Calculated properties

In the lab, ZnSe (F-43m) shows a density of 5.262 g/cm³ (zincblende) and a = 5.671 Å (cubic).
Q: What does PBEsol give for zinc-blende ZnSe [F4̄3m, no. 216]?
A: The density is 5.348 g/cm^3, the average nearest-neighbor distance ⟨d_NN⟩ is 2.442 Å, the a is 5.639 Å and the average distance from the Zn site to its 4 nearest neighbors is 2.442 Å.

Experimentally, Al4C3 (R-3m) at ambient pressure has a highest zone-centre phonon of 864.4 cm⁻¹ (powder, Raman).
Task: estimate the PBEsol result for rhombohedral Al₄C₃ [R3̄m, no. 166] (5 GPa) (remark: without LO-TO splitting).
Answer: highest optical phonon frequency at Γ 887 cm^-1

When unstrained NaNO2 (Imm2) is measured, the volume is 13.92 Å³/atom (diffraction).
Task: estimate the LDA result for NaNO₂ [Imm2, no. 44] (ε_biax = +0.5% in the (010) plane).
Answer: atomic volume 12.1 Å³/atom

Q: What does RPBE give for Hf₂Li [I4/mmm, no. 139]?
A: The E_f is 0.15 eV per atom.

Experiment gives Mo (bcc, Im-3m) at ambient pressure a bulk modulus of 273 GPa (298 K).
Q: What does PBE give for Mo [Im-3m] (at 7.5 GPa)?
A: The bulk modulus is 292 GPa.

In experiments on CaS (Fm-3m), a = 5.689 Å (powder, X-ray diffraction) and the density is 2.602 g/cm³ (rock salt, 298 K, X-ray density).
Q: What does PBEsol give for rock-salt CaS?
A: The a is 5.642 Å, the density is 2.668 g/cm^3 and the average nearest-neighbor distance ⟨d_NN⟩ is 2.821 Å.

Task: estimate the r2SCAN result for YAl2 [Fd-3m].
Answer: atomic volume 20.2 Å³/atom

Q: What does PBEsol give for Y₃LuNi₄Sb₄ [P4̄3m, no. 215]?
A: The G_Hill is 63.33 GPa, the E_VRH is 157.6 GPa, the ω_max(Γ) of the simulation cell is 211.8 cm^-1, the alloy formation enthalpy from the F4̄3m parent compounds LuNiSb and YNiSb is 1.58 meV per atom, the Voigt-Reuss-Hill Poisson ratio ν_VRH is 0.244 and the v_L (polycrystal) is 4.862 km s⁻¹.

Q: What does PBEsol give for ordered Ta₀.₂₅Nb₀.₇₅ [Fm3̄m, no. 225]?
A: The density is 10.90 g/cm^3, the average nearest-neighbor distance ⟨d_NN⟩ is 2.834 Å, the a is 6.544 Å, the Nb–neighbour distance averaged over the 8 closest atoms is 2.834 Å and the Ta–neighbour distance averaged over the 8 closest atoms is 2.834 Å.

Q: What does r2SCAN give for L12 ScGa₃ [Pm3̄m, no. 221] (in the ScAl₃ lattice) (remark: doubtful)?
A: The average electron speed at the Fermi level is 6.403 10⁵ m/s.

Task: estimate the PET-OMat-S (machine-learned potential) result for perovskite KTaO₃ (ε_biax = +1.2% in the (001) plane).
Answer: strain energy 5.148 meV per atom and average in-plane stress (tensile positive) 5.105 GPa

As measured, MgGeN2 (Pna21) has a band gap of 4.28 eV (film, optical transmittance).
Task: estimate the PBEsol result for MgGeN₂ [R3̄m, no. 166] (-0.8% uniaxial strain parallel to [0001]).
Answer: calculated electronic band gap 2.44 eV